1. monoclinic CaSi2O5: r²SCAN+rVV10 formation energy -3.2 eV per atom; vs measured: CaSi2O5 (P-1): formation enthalpy = -2483 kJ/mol (by high-temperature oxide melt calorimetry)
2. CoPt2 in P63/mmc: r2SCAN magnetic moment 0.0 μB per atom
3. Cs4Na3CaBiTe3 in C2/m, (001) surface: r²SCAN+rVV10 semilocal ionisation energy 2.13 eV, semilocal electron affinity 0.35 eV
4. Ni2Pt9CuZn3Al in Pmmm, (011) surface: r2SCAN (remark: on the NiPt5ZnAl side of (011), O next to Al, H to Pt) barrier to splitting adsorbed H2O in r2SCAN 0.51 eV, transition-state energy for splitting H2O in r2SCAN -0.11 eV
5. AgAl6O9 in P2/m: r2SCAN density 3.99 g/cm³, energy above competing phases 116 meV/atom, cohesive energy 6.11 eV/atom, states at Fermi level 0.02 per eV per atom
6. Mo8Si15As in P4mm: r2SCAN formation energy -0.4 eV per atom
7. (22-43) ZrSn2 surface in P6222: r2SCAN work function 4.0 eV
8. RbKNa2Bi2Si2O7(CO3)2 in P1: r²SCAN+rVV10 formation energy -2.1 eV per atom
9. (10-1) Li4MoO5 surface in P-1: r²SCAN+U surface energy 0.7 J/m²
10. Ca2Zr3Ge4 in P41212: PBEsol shear modulus 54 GPa, Young's modulus 136 GPa
11. Ta8Mo4AsSe23 in Cm: r²SCAN+rVV10 formation energy -0.8 eV per atom
12. NaY2TiO5Cl in P4/nmm: r²SCAN+rVV10 formation energy -3.4 eV per atom
13. WMnIr6 in P-6m2: r²SCAN, from the Fermi surface mean plasma frequency 3.72 eV
14. (11-28) MoTeSe surface in P-6m2: r²SCAN+rVV10 (remark: perhaps lowered by a distortion) surface energy 1.0 J/m²
15. MgInAsTe in Pca21, v_Te^× defect, Te-rich conditions: r²SCAN+rVV10 formation energy 3.4 eV
16. Hg6GeS8 in P-42m: the study of doping limits (r²SCAN+rVV10, against HSE06's band edges) p-type doping limit above the valence-band top 0.73 eV, n-type doping limit below the conduction-band bottom -0.45 eV
17. Ir5HgSn6 in P-3m1: r2SCAN formation energy -0.2 eV per atom
18. CsK2Mg3F9 in Cmcm: HSE06 calculated least direct gap 8.73 eV
19. Cu2Zn5BeAl2Se4S6 in C222: HSE06 magnetic moment 0.0 μB per atom
20. ZrIrSi in Pnma, (201) surface: PBEsol surface energy 2.5 J/m²
21. In2Se2S in I41/amd: r²SCAN+rVV10 magnetic moment 0.0 μB per atom
22. CrV2O4 in P1: r2SCAN (remark: the magnetic order is undecided) largest atomic moment 2.81 μB, magnetisation 0.32 T, size of the spin polarisation at Fermi level 38 %, lead of parallel spins over the best other order -157 meV per magnetic atom
23. MgNiSiO4 in Pnma: r²SCAN+U magnetic moment 0.0 μB per atom
24. La2Os3Zn in P63/mmc: r2SCAN formation energy -0.1 eV per atom